When In4Ga3AlAs8 (P-4m2, #115) is calculated with DFT-PBEsol, the formation energy from the elements is -0.25 eV/atom.
When Pd2Pt6Ga (Imm2, #44) is calculated with DFT-PBEsol, the formation energy from the elements is -0.23 eV/atom.
When Sc3N (R-3c, #167) (-1.5% equibiaxial strain in (10-10)) is calculated with DFT-PBEsol, the density of states within about 0.2 eV of the Fermi energy is 1.271 states/eV per atom, the strain-induced change in total energy is 4.738 meV per atom and the mean biaxial stress (tension positive) is -2.900 GPa.
We ran PBE+U on Ca2GdIr2Ga7 (R-3m, #166) and found that its largest atomic spin magnetic moment is 6.930 Bohr magnetons.
When Pd8SbP2 (C2/m) (+1.5% biaxial strain in the (100) plane) is calculated with DFT-HSE06, the theoretical VBM–CBM gap is 0.00 eV.
We ran DFT (LDA) on K2CdSiTe4 (I-42m, #121) and found that its electron effective mass m* is 0.36 m_0.
When Na2Ta2Se3S (P3m1, #156) (+1% equibiaxial strain in (0001)) is calculated with MGGAC, the electron effective mass m* is 0.54 m_0.
When Fe2CoNiGe8 (Immm, #71) is calculated with DFT-r2SCAN, the density of states within about 0.4 eV of the Fermi energy is 0.268 states/eV per atom, the spin polarization near EF is 35.61 % and the largest atomic spin magnetic moment is 1.014 Bohr magnetons.
When C20H46N2O2Zn2 (P-1) is measured, the volume is 8.55 Å³/atom (100 K, diffraction). We ran SevenNet-l3i5+D3(BJ) (machine-learned potential) on C20H46N2O2Zn2 (P-1, #2) and found that its cell volume per atom is 8.0 Å^3/atom.
We ran PET-MAD-S 1.6 (machine-learned potential) on C3H9Br2IS (C2/c, #15) (under an applied pressure of 4 GPa) (remark: without LO-TO splitting) and found that its top zone-centre optical mode is 3220 cm-1.
When Na3TaSe3Te (Cmc2_1, #36) is calculated with HSE12s, the theoretical VBM–CBM gap is 1.91 eV.
We ran DFT-HSE06 on lithium aluminum oxide (LiAlO2) (I-42d, #122) and found that its theoretical minimum direct band gap is 7.168 eV.
When Pt6AgAu (P4/mmm, #123) (-3% equibiaxial strain in (001)) is calculated with DFT-r2SCAN, the density of states within about 0.2 eV of the Fermi energy is 0.924 states/eV per atom and the mean biaxial stress (tension positive) is -7.614 GPa.
When Ti2PtAl3 (P6_3/mmc, #194) is calculated with EAM (force field) (remark: doubtful: it relaxed to a cell whose proportions differ from the given one's by over 8%), the bulk modulus B is 99 GPa.
We ran DFT-r2SCAN on Pd20AgAu3 (I4/mmm, #139) (uniaxially strained by +1.6% along [110]) and found that its cell volume per atom is 15.4 Å^3/atom.
When CuTi4Al5 (P4/mmm, #123) is calculated with DFT-PBEsol, the cell volume per atom is 15.2 Å^3/atom.
We ran SG4 on CaPtSn (P2_13, #198) and found that its density of states within about 0.4 eV of the Fermi energy is 0.539 states/eV per atom.
We ran DFT-PBEsol on InAl3P3As (P3m1, #156) and found that its θD from elastic constants is 398.9 K.
When CeBiTe (P4/nmm) is calculated with DFT (LDA), the magnetic moment per atom is 0.24 μ_B/atom.
When Cu2ZnSnSeTe3 (Ama2) is calculated with DFT-PBEsol, the formation energy from the elements is -0.21 eV/atom.
When In4Sn4Bi3Sb (P-43m, #215) (under an applied pressure of 1 GPa) is calculated with DFT-r2SCAN, the a is 7.306 Å, the D_calc is 7.165 g/cm3, the average nearest-neighbor distance is 3.141 Å, the shortest Bi nearest-neighbour distance is 3.188 Å, the longest Bi–X distance (X = first-shell neighbor) is 3.188 Å and the volume strain εV is -2.500 %.
When Pb6SiS8 (F-43m, #216) is calculated with DFT-r2SCAN (remark: doubtful), the electron effective mass m* is 0.46 m_0.
When Cd3Zn5S6Te2 (P3m1, #156) (-0.8% equibiaxial strain in (0001)) is calculated with DFT-HSE06, the theoretical minimum direct band gap is 1.121 eV, the strain-induced change in total energy is 1.083 meV per atom and the mean biaxial stress (tension positive) is -0.907 GPa.
We ran WC on MgCrF5 (C2/c, #15) (↑↑↓↓) and found that its largest atomic spin magnetic moment is 2.316 Bohr magnetons and its ΔE relative to the FM-initialised state is 1.864 meV per Cr atom.